Calculations on Ba2MgPd6 (Fm-3m) with r2SCAN meta-GGA yield an incompressibility of 66 GPa.

Calculations on CdGa<sub>2</sub>SnP<sub>4</sub> (No. 111) with r2SCAN meta-GGA yield an incompressibility of 75 GPa.

With r2SCAN+rVV10, we obtain for chalcopyrite MgSnSb<sub>2</sub> an incompressibility of 42 GPa.

Calculations on Zr<sub>4</sub>NbN<sub>5</sub> (No. 87) with r2SCAN meta-GGA yield an incompressibility of 272 GPa.

With r2SCAN meta-GGA, we obtain for OsBe<sub>2</sub> (No. 139) an incompressibility of 203 GPa.

With r2SCAN meta-GGA, we obtain for Sc<sub>2</sub>HfTaOs<sub>4</sub> (No. 123) an incompressibility of 229 GPa.

Calculations on Nb<sub>2</sub>AlSiAs<sub>2</sub> (No. 115) with DFT (PBEsol) yield an incompressibility of 155 GPa.

Calculations on ordered CsInTe<sub>0.5</sub>S<sub>1.5</sub> (No. 15) with r2SCAN+rVV10 yield an incompressibility of 26 GPa.

Calculations on Mn<sub>5</sub>Ti<sub>3</sub>Ge<sub>2</sub>O<sub>20</sub> (No. 10) with r2SCAN+U yield an incompressibility of 242 GPa.

With r2SCAN+rVV10, we obtain for Sr<sub>3</sub>SnI<sub>2</sub> (No. 12) an incompressibility of 21 GPa.

Calculations on TiNF (No. 129) with r2SCAN+rVV10 yield an incompressibility of 77 GPa.

Calculations on PdCu<sub>3</sub>Al<sub>8</sub> (No. 221) with r2SCAN meta-GGA yield an incompressibility of 111 GPa.

Calculations on NiPd<sub>2</sub>GaTe<sub>2</sub> (No. 194) with r2SCAN meta-GGA yield an incompressibility of 39 GPa.

Calculations on KHg<sub>2</sub> (No. 74) with DFT (PBEsol) yield an incompressibility of 21 GPa.

With r2SCAN+rVV10, we obtain for LiRaN (No. 62) an incompressibility of 41 GPa.

With r2SCAN meta-GGA, we obtain for Mg<sub>7</sub>Ti<sub>9</sub>N<sub>16</sub> (No. 166) an incompressibility of 228 GPa.

With r2SCAN meta-GGA, we obtain for Ac<sub>2</sub>CuSbTe<sub>5</sub> (No. 62) an incompressibility of 37 GPa.

With r2SCAN meta-GGA, we obtain for full-Heusler Ru<sub>2</sub>TiSi an incompressibility of 266 GPa.

With r2SCAN meta-GGA, we obtain for ScFeSi<sub>3</sub> (No. 107) an incompressibility of 133 GPa.

Calculations on AgZnAuSiTe<sub>4</sub> (No. 82) with r2SCAN meta-GGA yield an incompressibility of 51 GPa.

Calculations on ScMgRhSn (No. 216) with r2SCAN meta-GGA yield an incompressibility of 113 GPa.

With r2SCAN+rVV10, we obtain for AuS (No. 88) an incompressibility of 66 GPa.

Calculations on ordered Zr<sub>0.5</sub>Ti<sub>0.5</sub>Te<sub>2</sub> (No. 164) with r2SCAN+D4 yield an incompressibility of 26 GPa.

Calculations on Fe<sub>14</sub>CoAl (No. 65) with r2SCAN meta-GGA yield an incompressibility of 173 GPa.

With r2SCAN+rVV10, we obtain for Rb<sub>2</sub>LiYCl<sub>6</sub> (No. 225) an incompressibility of 27 GPa.

With r2SCAN meta-GGA, we obtain for Li<sub>2</sub>LuYFe<sub>2</sub>H<sub>12</sub> (No. 115) an incompressibility of 79 GPa.

With r2SCAN+U, we obtain for BaMoO4 (P21/c) an incompressibility of 50 GPa. Experimentally, BaMoO4 (scheelite, I41/a) has a bulk modulus of 56 GPa (high-pressure synchrotron powder X-ray diffraction).

Calculations on VMoO<sub>5</sub>F (No. 4) with r2SCAN meta-GGA yield an incompressibility of 35 GPa.

Calculations on TiIrBe<sub>2</sub> (No. 225) with DFT-LDA yield an incompressibility of 215 GPa.

Calculations on Ni<sub>3</sub>GaTe<sub>2</sub> (No. 194) with r2SCAN+rVV10 yield an incompressibility of 122 GPa.

Calculations on CaAgI<sub>3</sub> (No. 15) with r2SCAN meta-GGA yield an incompressibility of 12 GPa.

Calculations on Rb3Ba2Cu2 (P-6m2) with r2SCAN meta-GGA yield an incompressibility of 7 GPa.